{"formula": "Na4F", "sg": "R-3m", "case": "(10-17) surface", "xc": "r²SCAN", "surface formation energy [J m⁻²]": 0.23}
{"formula": "PtS(11-22) surface", "sg": "P6222", "xc": "r²SCAN", "surface formation energy [J m⁻²]": 0.65}
{"formula": "Al3FeO6(01-12) surface", "sg": "R3", "xc": "r2SCAN+U", "surface formation energy [J m⁻²]": 1.74}
{"formula": "F6SnZn", "sg": "R-3", "xc": "r²SCAN", "mean atomic volume [Å3/atom]": 13.3, "expt.": "volume 13.55 Å³/atom (diffraction)"}